CePO4 (P21/c) was studied in DFT (PBEsol), where its bulk elastic modulus equals 115 GPa. As measured, it has a bulk modulus of 121 GPa (polycrystal).

Within vdW-DF-cx, sillenite-type Bi12GeO20 is found to have a bulk elastic modulus of 64 GPa. Measurements on Bi12GeO20 (I23) find a bulk modulus of 63.3 GPa.

Within optB86b-vdW, orthorhombic caesium tetrachloromercurate (Cs2HgCl4) (#62) is found to have a bulk elastic modulus of 13 GPa.

Within SCAN, Reuss's bound, as under hydrostatic pressure, calcium magnesium disilicate diopside is found to have a bulk elastic modulus of 113 GPa. When it is measured, the bulk modulus is 114 GPa (diopside, 298 K, isothermal).

monoclinic niobium triselenide (NbSe3) (#11) was studied in r²SCAN, Reuss's bound, as under hydrostatic pressure, where its bulk elastic modulus equals 24 GPa.

Within r²SCANh, caesium silver bismuth chloride double perovskite is found to have a bulk elastic modulus of 28 GPa.

rock salt ytterbium(II) telluride was studied in r2SCAN meta-GGA, where its bulk elastic modulus equals 42 GPa. Measurements on it find a bulk modulus of 46 GPa (298 K).

MnP-type cobalt monophosphide was studied in r²SCAN+rVV10, where its bulk elastic modulus equals 205 GPa.

Within optB88-vdW, orthorhombic samarium monoaluminate (SmAlO3) (#62) is found to have a bulk elastic modulus of 188 GPa. As measured, SmAlO3 (Pnma) has a bulk modulus of 198 GPa (orthorhombic perovskite, Brillouin scattering).

hcp holmium was studied in r²SCAN+rVV10, where its bulk elastic modulus equals 44 GPa. Experimentally, it has a bulk modulus of 40.2 GPa (hcp, 300 K).

Within optB88-vdW, cubic NbRh3 (#221) is found to have a bulk elastic modulus of 255 GPa.

Within r²SCAN+D4, perovskite KZnF3 (Pm-3m) is found to have a bulk elastic modulus of 86 GPa. As measured, it has a bulk modulus of 77.6 GPa (from measured elastic constants).

rock salt lanthanum monotelluride (#225) was studied in optB88-vdW, where its bulk elastic modulus equals 57 GPa. In experiments on LaTe (Fm-3m), the bulk modulus is 60.6 GPa.

Within vdW-DF3-opt2, wolframite-type magnesium wolframate is found to have a bulk elastic modulus of 143 GPa. Experiment gives it a bulk modulus of 160 GPa (wolframite, powder, high-pressure x-ray diffraction).

hcp zinc metal (#194) was studied in optB86b-vdW, Reuss's bound, as under hydrostatic pressure, where its bulk elastic modulus equals 59 GPa. Measurements on it find a bulk modulus of 72 GPa (hcp).

cubic YGG (Y3Ga5O12) (#230) was studied in BLYP, where its bulk elastic modulus equals 144 GPa. Experiment gives it a bulk modulus of 175 GPa (garnet, single crystal, from measured elastic constants, Brillouin scattering).